Calculated properties

Task: estimate the HSE06 result for the (100) surface of Pb5SSe3Te (I4mm) (8.7 Å film).
Answer: ionization potential (IP) 4.87 eV

Q: What does PBEsol+D3(BJ) give for the (11-20) surface plane of ordered AlP0.5As0.5 (P-6m2, #187) (9.1 Å thick film)?
A: The ionization potential (IP) is 5.17 eV.

Q: What does r²SCAN give for a two-dimensional structure of Pd2S3 (Pmmn, #59) (1 layer thick)?
A: The ionization potential (IP) is 5.17 eV.

Task: estimate the HISS result for the (100) surface plane of Li2CdSiS4 (I-4, #82) (14.0 Å thick film).
Answer: ionization potential (IP) 6.77 eV

Q: What does r²SCAN give for a (110) film of BaPdTe (about 11 Å thick (on the ordered crystal's own axes), with Sr for the outermost Ba)?
A: The ionization potential (IP) is 3.71 eV.

Q: What does HSE06 give for the (010) surface plane of Cd2HgSe2Te (Cm, #8) (6.6 Å thick film)?
A: The ionization potential (IP) is 5.87 eV.

Q: What does HSE06+D3(BJ) give for a two-dimensional structure of ordered InGaSe2.5Te0.5 (Cm, #8) (2 layers thick) (remark: doubtful)?
A: The ionization potential (IP) is 6.20 eV.

Q: What does r2SCAN+rVV10 give for the (010) surface plane of NaNiO2 (sodium nickelate) (P2_1/c, #14) (4.5 Å thick film)?
A: The ionization potential (IP) is 4.21 eV.

Q: What does r2SCAN+rVV10 give for the (001) surface plane of Rb2VSe5 (C2, #5) (4.9 Å thick film) (remark: not the ground state)?
A: The ionization potential (IP) is 4.13 eV.

Task: estimate the HSE06 result for neutral Al_{Na} in a sheet of NaAlP2Se6 (40 atoms/cell).
Answer: ionization potential (IP) 4.34 eV

Q: What does HSE06 give for the (11-20) surface plane of ordered Mg0.5Cd0.5S0.75Te0.25 (P3m1, #156) (4.2 Å thick film)?
A: The ionization potential (IP) is 6.58 eV.

Q: What does r²SCAN give for the (110) surface of AlVO4 (Cmcm) (4.5 Å film)?
A: The ionization potential (IP) is 8.57 eV.

Q: What does r²SCAN give for the (11-20) surface of CuGePS (R3m) (3.7 Å film)?
A: The ionization potential (IP) is 5.52 eV.

Q: What does r²SCAN give for the (11-20) surface plane of K6AsBi (P-6m2, #187) (5.9 Å thick film)?
A: The ionization potential (IP) is 2.01 eV.

Task: estimate the PBEsol result for the (11-20) surface plane of SrSnO3 (strontium stannate) (R-3c, #167) (11.5 Å thick film).
Answer: ionization potential (IP) 6.21 eV
In the lab, SrSnO3 (Pnma) shows an ionisation energy of 7.923 eV (film, 11 nm, in situ UPS).

Task: estimate the r2SCAN+rVV10 result for the (101) surface plane of SrBe2N2 (I4/mcm, #140) (8.9 Å thick film).
Answer: ionization potential (IP) 3.85 eV

Task: estimate the r²SCAN result for the (100) surface plane of BeCdSe2 (Pna2_1, #33) (13.5 Å thick film).
Answer: ionization potential (IP) 6.12 eV

Q: What does r²SCAN give for the (110) surface of Sr2MgBi2 (Cmc21) (4.7 Å film)?
A: The ionization potential (IP) is 3.82 eV.

Task: estimate the LDA result for a sheet of Bi2Sb2STe5 (Cm) (2 layers).
Answer: ionization potential (IP) 5.14 eV

Task: estimate the r²SCAN result for the (11-20) surface plane of ordered Mg0.5Cd0.5Se0.5Te0.5 (R3m, #160) (8.8 Å thick film).
Answer: ionization potential (IP) 5.91 eV

Q: What does r2SCAN+rVV10 give for the (11-20) surface plane of Ca2AsI (R-3m, #166) (10.8 Å thick film)?
A: The ionization potential (IP) is 3.95 eV.

Q: What does WC give for the (101) surface plane of scheelite-type lutetium orthovanadate (I4_1/a, #88) (4.5 Å thick film)?
A: The ionization potential (IP) is 6.85 eV.

Q: What does mTASK give for a two-dimensional structure of MgMn2O8 (P-3m1, #164) (3 layers thick)?
A: The ionization potential (IP) is 8.86 eV.

Q: What does LDA give for the (100) surface plane of YAsO (Imm2, #44) (3.9 Å thick film)?
A: The ionization potential (IP) is 4.30 eV.

Task: estimate the LDA result for the (110) surface plane of Cs2RbFeF6 (Fm-3m, #225) (9.7 Å thick film).
Answer: ionization potential (IP) 5.38 eV

Task: estimate the HSE06 result for the (100) surface plane of Li2BaAs2 (I4/mmm, #139) (6.7 Å thick film).
Answer: ionization potential (IP) 2.95 eV

Task: estimate the HSE06 result for the (11-20) surface plane of ordered In0.75Al0.25Sb (P3m1, #156) (9.1 Å thick film).
Answer: ionization potential (IP) 5.20 eV

Task: estimate the r²SCAN result for the (100) surface plane of Cs2UO4 (cesium monouranate) (I4/mmm, #139) (6.5 Å thick film).
Answer: ionization potential (IP) 3.18 eV

Q: What does r2SCAN+SOC give for the (100) surface of InAl2NP2 (I-4m2) (5.6 Å film)?
A: The ionization potential (IP) is 4.75 eV.

Q: What does LDA give for the (11-20) surface of InAl3N2As2 (P3m1) (9.1 Å film)?
A: The ionization potential (IP) is 5.00 eV.

Task: estimate the HSE06 result for a two-dimensional structure of Mn2CoO6.
Answer: ionization potential (IP) 9.56 eV

Task: estimate the PBEsol result for the (110) surface plane of RbSnCl2I (P2_1/m, #11) (9.2 Å thick film).
Answer: ionization potential (IP) 6.03 eV